{"compound": "t-LaNbO4", "system": "-3% axial strain in the [001] direction", "method": "LDA", "calculated Eg^dir [eV]": 4.140, "experiment": "unstrained LaNbO4 (monoclinic fergusonite, C2/c): band gap = 4.35 eV (powder, UV-vis diffuse reflectance)"}
{"compound": "B3N2P", "space_group": "I-4m2", "system": "-1.6% uniaxial strain along [110]", "method": "HSE06", "calculated Eg^dir [eV]": 2.561}
{"compound": "InAlO3", "space_group": "P63/mmc", "system": "at 3 GPa", "method": "rSCAN", "calculated Eg^dir [eV]": 3.474}
{"compound": "CoI3", "space_group": "R-3", "system": "at 1.5 GPa", "method": "GLLB-SC", "calculated Eg^dir [eV]": 1.150}
{"compound": "ordered Rb2Se0.5Te0.5", "space_group": "R-3m, rhombohedral", "system": "(11-20) in-plane biaxial strain of -2.4%", "method": "DD-RSH-CAM", "calculated Eg^dir [eV]": 3.880}
{"compound": "KNa2BiBr6", "space_group": "R3, rhombohedral", "method": "HSE06", "calculated Eg^dir [eV]": 4.603}
{"compound": "SrCuSeF", "space_group": "P4/nmm, tetragonal", "system": "-1% axial strain in the [110] direction", "method": "HISS", "calculated Eg^dir [eV]": 2.963, "elastic strain energy [meV per atom]": 0.386, "longitudinal stress in uniaxial tension (+) or compression (−) [GPa]": -0.680, "experiment": "SrCuSeF (P4/nmm): band gap = 2.8 eV (film, UV-vis-NIR optical transmission)"}
{"compound": "TlHfS2Cl", "space_group": "P21/m, monoclinic", "system": "-3% axial strain in the [010] direction", "method": "evGW@r2SCAN", "calculated Eg^dir [eV]": 2.923}
{"compound": "monoclinic HfO2", "system": "under uniaxial strain of +3% in the [001] direction, other dimensions fixed", "method": "GW (G0W0@HSE06)", "calculated Eg^dir [eV]": 6.308, "experiment": "unstrained HfO2 (monoclinic, P21/c): smallest direct gap = 5.61 eV (powder, 300 K, diffuse reflectance)"}
{"compound": "Li2InAlSeS3", "space_group": "P1, triclinic", "method": "PBEsol", "calculated Eg^dir [eV]": 2.632}
{"compound": "CuNbO3", "space_group": "C2/m, monoclinic", "system": "(100) in-plane biaxial strain of -3%", "method": "AM05", "calculated Eg^dir [eV]": 1.141, "experiment": "unstrained CuNbO3 (C2/m): smallest direct gap = 2.09 eV (powder, diffuse reflectance)"}
{"compound": "Sr6ZrSe8", "space_group": "Fm-3m", "method": "HSE06", "calculated Eg^dir [eV]": 2.776}
{"compound": "GaAl2P2Sb", "space_group": "I-4m2, tetragonal", "system": "-1.2% axial strain in the [001] direction", "method": "HSE06", "calculated Eg^dir [eV]": 1.767}
{"compound": "MgAs2O6", "space_group": "P-31m", "method": "HSE12s", "calculated Eg^dir [eV]": 5.760}
{"compound": "RbKO", "space_group": "P42/mmc, tetragonal", "method": "GW (G0W0@HSE06)", "calculated Eg^dir [eV]": 3.402}
{"compound": "SnHg2TeSSe", "space_group": "P21, monoclinic", "method": "HSE12", "calculated Eg^dir [eV]": 2.172}
{"compound": "ZrSiC2", "space_group": "Cm, monoclinic", "method": "AM05", "calculated Eg^dir [eV]": 0.420}
{"compound": "SrCa4CdSe6", "space_group": "C2/m", "system": "-3.6% biaxial strain in the (010) plane, other dimensions held", "method": "mBEEF", "calculated Eg^dir [eV]": 2.814}
{"compound": "Rb2Li2CaZnSe4", "space_group": "C222, orthorhombic", "system": "+3.38% shear, axes [010] and [001]", "method": "GLLB-SC", "calculated Eg^dir [eV]": 4.408}
{"compound": "B4NP2As", "space_group": "R3m, rhombohedral", "method": "PBEsol", "remark": "doubtful: the gap is so narrow that the bands may be crossed or inverted", "calculated Eg^dir [eV]": 0.035}
{"compound": "KNa2LaI6", "space_group": "R3, rhombohedral", "system": "(0001) in-plane biaxial strain of +0.5%", "method": "PBEsol", "calculated Eg^dir [eV]": 3.203}
{"compound": "MgC2", "space_group": "P42/mnm", "system": "-0.5% biaxial strain in the (001) plane", "method": "HSE06", "calculated Eg^dir [eV]": 4.005}
{"compound": "Ba2Sr2Ca4Si3Ge", "space_group": "I4mm, tetragonal", "method": "r2SCAN+SOC", "calculated Eg^dir [eV]": 0.471}
{"compound": "PbSn5Te6", "space_group": "C2/m, monoclinic", "method": "HSEsol", "calculated Eg^dir [eV]": 0.234}
{"compound": "Cs5AuO2Se", "space_group": "P4/mmm", "system": "on the lattice of Cs5AuO2Te", "method": "GW (G0W0@HSE06)", "calculated Eg^dir [eV]": 2.503}
{"compound": "Cd2HgZnSe4", "space_group": "Cm, monoclinic", "system": "(001) in-plane biaxial strain of +1.6%", "method": "HSE06", "calculated Eg^dir [eV]": 1.031, "elastic strain energy [meV per atom]": 2.881, "mean in-plane stress (negative in compression) [GPa]": 1.042}
{"compound": "ZnGeN2", "space_group": "I-42d", "system": "+0.5% biaxial strain in the (001) plane", "method": "PBE0", "calculated Eg^dir [eV]": 3.630, "experiment": "unstrained ZnGeN2 (Pna21): band gap = 3.2 eV (powder, diffuse reflectance at room temperature)"}
{"compound": "LuAl2GaN4", "space_group": "Pmm2, orthorhombic", "method": "HSE06", "calculated Eg^dir [eV]": 3.806}
{"compound": "KSeO2Br", "space_group": "P21/m, monoclinic", "method": "HSE06", "calculated Eg^dir [eV]": 2.720}
{"compound": "SnTaNbO6", "space_group": "Cm, monoclinic", "system": "(001) biaxial strain, ε∥ = +1%, ε⊥ = 0", "method": "r²SCAN", "calculated Eg^dir [eV]": 2.894}
{"compound": "chalcopyrite CuAlS2", "space_group": "I-42d", "system": "-1.5% biaxial strain in the (110) plane", "method": "HSE06", "calculated Eg^dir [eV]": 3.091, "elastic strain energy [meV per atom]": 4.044, "mean in-plane stress (negative in compression) [GPa]": -2.325, "experiment": "unstrained CuAlS2 (chalcopyrite, I-42d): band gap = 3.49 eV (300 K, direct, electroreflectance)"}
{"compound": "rutile GeO2", "method": "PBE0", "calculated Eg^dir [eV]": 4.415, "experiment": "band gap = 4.68 eV (rutile)"}